tetragonal Mn2Pd5Cu [I4/mmm]
functional: r²SCAN
net magnetization: 1.16 μ_B/atom

monoclinic ZrTiTe4 [P2/m]
functional: rev-vdW-DF2
net magnetization: 0.00 μ_B/atom

FeGe3 [P-1]
functional: r²SCAN
net magnetization: 0.00 μ_B/atom

triclinic AgC2S2O6F6 [P-1]
functional: r2SCAN+rVV10
net magnetization: 0.00 μ_B/atom

K3AsSe3 [P213]
functional: r²SCAN
net magnetization: 0.00 μ_B/atom

NaAcS2 [R-3m]
functional: r²SCAN
net magnetization: 0.00 μ_B/atom

orthorhombic ZnIn2SnO6 [Ibca]
functional: r²SCAN
net magnetization: 0.00 μ_B/atom

monoclinic Ba2Ru3O10 [C2/m]
functional: r²SCAN
net magnetization: 0.00 μ_B/atom

trigonal MoSi35C36 [P3m1]
functional: r²SCAN
net magnetization: 0.00 μ_B/atom

trigonal Cs2SnAs2Se6 [P-3]
functional: vdW-DF3-opt2
net magnetization: 0.00 μ_B/atom

orthorhombic Hf2ZrN4 [Cmcm]
functional: HSE
net magnetization: 0.00 μ_B/atom

tetragonal FeNbO4 [I41md]
functional: r²SCAN
net magnetization: 0.00 μ_B/atom

monoclinic Ni3Pd4 [C2/m]
functional: r²SCAN
net magnetization: 0.56 μ_B/atom

orthorhombic U3Fe4Ge4 [Immm]
functional: r²SCAN
net magnetization: 0.21 μ_B/atom

rhombohedral Ca2Co3O8 [R-3m]
functional: r²SCAN
remark: the magnetic order is undecided
net magnetization: 0.23 μ_B/atom

monoclinic CaMo2O7 [P21]
functional: HSE
net magnetization: 0.00 μ_B/atom

Lu7Y8RuO16(O2)8 [Cm]
functional: r²SCAN
remark: the magnetic order is undecided
net magnetization: 0.10 μ_B/atom

Ca2Fe2Ni15 [R-3m]
functional: r²SCAN
net magnetization: 0.78 μ_B/atom

monoclinic Ni5O8 [C2/m]
functional: r2SCAN+U
net magnetization: 0.00 μ_B/atom

hexagonal Ta2NiGa3 [P63/mmc]
functional: r²SCAN
net magnetization: 0.00 μ_B/atom

orthorhombic Ba2CdAs2 [Cmc21]
functional: r²SCAN
net magnetization: 0.00 μ_B/atom

monoclinic Mg3V2O8 [C2/m]
functional: r²SCAN
net magnetization: 0.00 μ_B/atom

orthorhombic Sr2PbO4 [Pbam]
functional: r2SCAN+rVV10
net magnetization: 0.00 μ_B/atom

tetragonal YCo9Si4 [I4/mcm]
functional: r²SCAN
net magnetization: 0.72 μ_B/atom
experiment: saturation moment per atom 0.1143 μB (polycrystal, 2 K, magnetisation)